{"formula": "BaFeO4", "sg": "Pnma", "xc": "r2SCAN+U", "average volume per atom [Å³/atom]": 15.2, "observed": "volume 15.08 Å³/atom (diffraction)"}
{"formula": "La3ScO6", "sg": "R-3", "xc": "DFT (r2SCAN)", "average volume per atom [Å³/atom]": 16.5}
{"formula": "Ba2AcNbO6", "sg": "R-3", "xc": "DFT (r2SCAN)", "average volume per atom [Å³/atom]": 16.8}
{"formula": "ordered LiSr0.5Ca0.5F3", "sg": "R32", "xc": "hybrid DFT (HSE06)", "average volume per atom [Å³/atom]": 11.3}
{"formula": "Fe3Al2Si4", "sg": "Cmcm", "xc": "DFT (PBE)", "average volume per atom [Å³/atom]": 12.5, "observed": "volume 12.81 Å³/atom (293 K, diffraction)"}
{"formula": "Fe2Be", "sg": "I4/mcm", "xc": "DFT (PBE)", "average volume per atom [Å³/atom]": 10.0}
{"formula": "Sillén-type BaBiO2Br", "sg": "Cmcm", "xc": "vdW-DF3-opt2", "average volume per atom [Å³/atom]": 22.8}
{"formula": "Ca3Fe4TiO12", "sg": "Cm", "xc": "DFT (r2SCAN)", "average volume per atom [Å³/atom]": 10.6}